{"compound": "Ta8W7Au6", "space_group": "Fmmm", "method": "DFT-r2SCAN", "calculated energy band gap [eV]": 0.0}
{"compound": "BeAl2SiAs4", "space_group": "I-4", "method": "DD-r2SCANH with spin-orbit coupling", "calculated energy band gap [eV]": 1.9}
{"compound": "Ca6Ga2As2Se5", "space_group": "R-3m, No. 166", "method": "DD-r2SCANH with spin-orbit coupling", "calculated energy band gap [eV]": 1.4}
{"compound": "Cs2MnSe2", "space_group": "Ibam, No. 72", "method": "DFT-HSE06", "calculated energy band gap [eV]": 2.2}
{"compound": "Ti2W", "space_group": "I4/mmm, No. 139", "method": "DFT-r2SCAN", "calculated energy band gap [eV]": 0.0}
{"compound": "RbInTeSe", "space_group": "Ima2, No. 46", "method": "DFT-HSE06", "calculated energy band gap [eV]": 2.4}
{"compound": "4H-SrMnO3", "space_group": "P63/mmc", "method": "DFT-HSE06", "calculated energy band gap [eV]": 3.5, "expt.": "SrMnO3 (4H hexagonal perovskite, P63/mmc): band gap = 2.5 eV (film, UV-Vis transmission)"}
{"compound": "Li3In17N18", "space_group": "Pm, No. 6", "method": "DFT-r2SCAN", "calculated energy band gap [eV]": 0.2}
{"compound": "Bi3VMoSiO12", "space_group": "P1, No. 1", "method": "DFT-r2SCAN", "calculated energy band gap [eV]": 2.6}
{"compound": "LaAlTeO6", "space_group": "P-31c", "method": "DFT-HSE06", "calculated energy band gap [eV]": 5.6}
{"compound": "Sr2Ru3O12", "space_group": "I41/a, No. 88", "method": "DFT-r2SCAN", "calculated energy band gap [eV]": 0.0}
{"compound": "Sr16Hf15TeO48", "space_group": "P1, No. 1", "method": "r2SCAN0", "calculated energy band gap [eV]": 4.8}
{"compound": "Se3O4", "space_group": "R-3, No. 148", "method": "DFT-HSE06", "calculated energy band gap [eV]": 3.3}
{"compound": "Ge2Si17", "space_group": "R3, No. 146", "method": "DFT-HSE06", "calculated energy band gap [eV]": 1.1}
{"compound": "MgInPSe", "space_group": "Pmn21, No. 31", "method": "DFT-HSE06", "calculated energy band gap [eV]": 2.1}
{"compound": "cubic double perovskite barium zinc tungstate", "method": "DFT-r2SCAN", "calculated energy band gap [eV]": 3.4}
{"compound": "PdZrO4", "space_group": "P2/c, No. 13", "method": "DFT-HSE06", "calculated energy band gap [eV]": 2.1}
{"compound": "Ca8PbCu7F32", "space_group": "Cmmm, No. 65", "method": "DFT-HSE06", "calculated energy band gap [eV]": 4.1}
{"compound": "GdHS", "space_group": "P-6m2, No. 187", "method": "DFT-HSE06", "calculated energy band gap [eV]": 2.5}
{"compound": "CaYGaSe4", "space_group": "Pnma, No. 62", "method": "DFT-HSE06", "calculated energy band gap [eV]": 2.7}
{"compound": "melilite-type strontium magnesium disilicate", "method": "DFT-HSE06", "calculated energy band gap [eV]": 6.3, "expt.": "optical gap = 7.0 eV (roughly, between 10 K and room temperature, from the excitation spectra of Eu²⁺)"}
{"compound": "V3O7", "space_group": "I212121", "method": "r2SCAN+U", "calculated energy band gap [eV]": 0.8}
{"compound": "TlGa25SbAs25", "space_group": "R3", "method": "r2SCANh", "calculated energy band gap [eV]": 1.3}
{"compound": "CaIr2P2", "space_group": "P3221, No. 154", "method": "DFT-HSE06", "calculated energy band gap [eV]": 0.7}
{"compound": "Sr3Ag9S8", "space_group": "P-3m1", "method": "DFT-r2SCAN", "calculated energy band gap [eV]": 0.0}
{"compound": "Ti2TaB4", "space_group": "Imm2, No. 44", "method": "DFT-r2SCAN", "calculated energy band gap [eV]": 0.0}
{"compound": "HgCdTeSe", "space_group": "I212121, No. 24", "method": "DFT-HSE06", "calculated energy band gap [eV]": 0.6}
{"compound": "LiAs3O8", "space_group": "C2/m", "method": "DFT-HSE06", "calculated energy band gap [eV]": 2.8}
{"compound": "NbCoP", "space_group": "Pnma", "method": "DFT-r2SCAN", "calculated energy band gap [eV]": 0.0}
{"compound": "ScSb5O14", "space_group": "P-1", "method": "DFT-HSE06", "calculated energy band gap [eV]": 2.9}
{"compound": "ordered In0.75Al1.25O3", "space_group": "Ia-3d, No. 230", "method": "DFT-HSE06", "calculated energy band gap [eV]": 4.3}
{"compound": "In8ZrRu(BO3)10", "space_group": "P1", "method": "DFT-r2SCAN", "calculated energy band gap [eV]": 0.6}